First-principles data

Formula, Symmetry, System, Functional, Remark, Result, observed
rhombohedral Br1 H1 S1 Zr1, "R3m, no. 160", "atomically thin sheet, number of layers: 1", LDA, -, theoretical smallest direct gap 1.994 eV, -
Ge4 Sc1 Ti1, -, "thin film exposing the (010) face, ~9 Å thick, indexed on the ordered crystal's axes, outermost Sc replaced by Lu", r2SCAN, -, density of states within about 0.2 eV of the Fermi level 0.532 states/eV per atom, -
cubic Sc4 Se3 Te1, "Pm-3m, no. 221", -, PBEsol, -, formation energy -1.50 eV per atom, -
Cs3AuGe4, Pmmn, "(100) surface, 7.1 Å film", r2SCAN, -, surface energy 0.26 J/m², -
orthorhombic Na3 P1 S4, "Pmn21, no. 31", -, r2SCAN, -, volume 25.6 Å³ per atom, "Na3 P1 S4 (P-421c): volume 21.44 Å³/atom (300 K, diffraction)"
orthorhombic Cu1 Hf2 Si4 (001), "Cmcm, no. 63", 5.5 Å thin film, HISS, -, theoretical band gap 0.00 eV, -
hexagonal BaTiO3, -, "Ru-on-Ti substitution (site 1 of 2), 1 out of 6", r2SCAN, -, net spin moment of the cell 2 μB; largest spin moment on one atom 1.438 μB, -
tetragonal Ga1 Nb1 O4, "I41md, no. 109", -, PBEsol, -, lowest optical phonon at the zone centre (negative if imaginary) 36.88 cm⁻¹, -
orthorhombic Al1 O4 W1 (010), "Cmmm, no. 65", 6.6 Å thin film, r²SCAN+rVV10, -, density of states within about 0.2 eV of the Fermi level 0.401 states/eV per atom, -
CaPdNiP2, I-4m2, "(100) surface, 6.0 Å film", HSE06, doubtful: it includes the strain energy of another functional's geometry, surface energy 1.08 J/m², -
monoclinic Bi1 O6 Pb2 Sc1, "P21/c, no. 14", -, HSE06, -, lattice constant a 5.816 Å; lattice constant b 5.831 Å; lattice constant c 10.07 Å; density 9.101 g/cm³; mean distance to the nearest neighbour 2.179 Å; β of the conventional cell 125.2 °, -
orthorhombic Cd1 Hg1 P4 Si1 Sn1, "Ama2, no. 40", -, PBEsol, -, volume 23.1 Å³ per atom, -
orthorhombic I5 K3 Na2, "Immm, no. 71", -, PET-OMAD-S (machine-learned potential), -, formation energy -1.49 eV per atom, -
rhombohedral As1 P1 Sc2 (11-20), "R-3m, no. 166", 7.5 Å thin film, r2SCAN, -, mean distance to the nearest neighbour 2.584 Å; distance between the film's outermost nuclei 6.033 Å; shortest distance between two atoms 2.532 Å, -
orthorhombic B4 Co3 Fe1, "Cmc21, no. 36", -, r2SCAN, doubtful: it includes the strain energy of another functional's geometry, energy of mixing from FeB and CoB in the Pnma structure 33.05 meV/atom, -
hexagonal Fe2 Ge1, "P-62m, no. 189", "Cr-on-Fe substitution (12-fold site), 1 out of 18", r2SCAN, "doubtful: the cells may differ in a second way, such as a distortion that only some of them made, so their differences needn't come from the stated change", density of states within about 0.4 eV of the Fermi level 0.552 states/eV per atom; spin polarisation near the Fermi level -55.51 %; net spin moment of the cell 41.69 μB; largest spin moment on one atom 2.721 μB, -
tetragonal Ag1 Mo7, "P4/mmm, no. 123", "neutral Mo vacancy (site 1 of 3), Mo-rich case, periodic cell with 32 atoms", r²SCAN+rVV10, -, formation energy 2.04 eV, -
cubic Zr2C (001), "Fd-3m, no. 227", 4.7 Å thin film, LDA, -, electron affinity 3.28 eV, -
tetragonal Mn1 N2 Ni1, "I-42d, no. 122", "Zn-on-Ni substitution, 1 out of 8", TM, -, density of states within about 0.4 eV of the Fermi level 0.690 states/eV per atom, -
tetragonal Al1 As2 In2 P1, "I-4m2, no. 119", -, PBEsol, doubtful, static dielectric constant 15.3, -
MgZr2Mo, P4/mmm, "neutral Mg vacancy, 32-atom cell", GAM, -, density of states within about 0.4 eV of the Fermi level 0.981 states/eV per atom, -
rhombohedral Gd1 Se2 Tl1, "R-3m, no. 166", "Hg-on-Tl substitution, 1 out of 7", HLE17, doubtful, net spin moment of the cell 48.25 μB; largest spin moment on one atom 6.552 μB, -
LaRhAsO, P4/nmm, -, PBEsol, -, density of states within about 0.2 eV of the Fermi level 0.544 states/eV per atom; shear modulus (Hill average) 47.74 GPa; Young's modulus (Hill average) 123.7 GPa; elastic constant C11 189.3 GPa; elastic constant C12 63.06 GPa; elastic constant C13 75.74 GPa, -
tetragonal Ba1 Ga1 Ir2 Sn1 (100), "P4/nmm, no. 129", 8.9 Å thin film, vdW-DF3-opt1, doubtful: it includes the strain energy of another functional's geometry, surface energy 1.13 J/m², -